DFT-PBEsol run on CdO2Zn [R3m] finished: a-axis length = 3.354 angstrom, unit cell dimension c = 16.96 angstrom, mass density = 6.322 g/cm³, mean distance to the closest neighbouring atom = 2.013 angstrom, smallest first-neighbour distance of cadmium = 2.154 angstrom, longest Cd bond length in the first coordination shell = 2.181 angstrom
DFT (r2SCAN) run on TaWC2 [P4/mmm], +2.4% biaxial strain in the (100) plane finished: atomic volume = 11 A^3/atom
DFT (LDA) run on ClK finished: formation energy per atom = -2.1 eV per atom; vs experiment: formation enthalpy -437 kJ/mol (298 K)
PET-MAD-S 1.6 (machine-learned potential) run on monoclinic HfO2 [P21/c], +2.4% uniaxial strain along [010] finished: atomic volume = 12 A^3/atom; vs experiment: unstrained HfO2 (P21/c): volume 11.53 Å³/atom (diffraction)